When Cs5As6F in P-6m2, hexagonal is calculated with r²SCAN+rVV10, the density is 4.12 g/cm3, the formation energy with respect to competing phases is 48 meV atom⁻¹ and the E_coh is 2.86 eV per atom.

When the AlY2LiB8(122) surface in Amm2, orthorhombic is calculated with r2SCAN, the specific surface energy is 2.00 J m-2.

We ran r2SCAN on zinc blende ZnSe in F-43m, cubic and found that its mean atomic volume is 22.8 Å³ per atom. Measurements on it find a volume of 22.55 Å³/atom (diffraction).

When Mo2SrO7 in P2_1/c, monoclinic is calculated with DD-r²SCANH with spin-orbit coupling, the Eg^dir − Eg (DD-r2SCANH) is 0.02 eV.

We ran r2SCAN on Nb3Ti4C2N5 in R-3m, rhombohedral and found that its magnetic moment is 0.00 μ_B/atom.

We ran r2SCAN on the PbPdTi(110) surface in I-4c2, tetragonal and found that its specific surface energy is 1.04 J m-2.

When WSn3O6 in P2_1/m, monoclinic is calculated with r2SCAN, the elastic shear modulus is 11 GPa and the Young's modulus is 30 GPa.

When BSCl in P63mc is calculated with r²SCAN+rVV10, the mean atomic volume is 16.7 Å³ per atom.